Calculated properties

| Crystal | Space group | System | Method | Remark | Result | lab value |
|---|---|---|---|---|---|---|
| In3Al2Sb3As2 | Cm | at 2 GPa | SevenNet-0+D3(BJ) (machine-learned potential) | - | V/N 28.6 Å³/atom | - |
| K4Cu2AsSb | Amm2, orthorhombic | - | DFT-HSE06 | - | calculated energy gap 1.74 eV | - |
| WTaPd4 | P4/mmm, tetragonal | - | PBEsol+SOC | - | calculated energy gap 0.00 eV | - |
| Ta5Sb | Cmmm, orthorhombic | - | SCAN | - | DOS within ~0.2 eV of E_F 0.663 states/eV per atom | - |
| Ta4Re3 | I4/mmm, tetragonal | - | PET-OMat-S (machine-learned potential) | - | bulk modulus B 263 GPa | - |
| chromium diboride | Cmmm, orthorhombic | parallel spins | DFT-PBEsol | - | V/N 7.4 Å³/atom | CrB2 (P6/mmm): volume = 7.82 Å³/atom (diffraction) |
| A15 V3Au | Pm-3n, cubic | under uniaxial strain of -1% in the [001] direction | PBEsol+DMFT | - | calculated energy gap 0.00 eV | unstrained V3Au (A15, Pm-3n): band gap = 0 eV (a metal, no gap) |
| FeMnPt3Ni | P4mm, tetragonal | - | DFT-PBEsol | not the ground state | lattice constant a 2.710 Å; c 10.93 Å; ρ 15.61 g/cc; nearest-neighbor distance averaged over all atoms 2.634 Å; minimum distance from Fe to its nearest neighbors 2.631 Å; maximum first-shell bond length around iron 2.710 Å | - |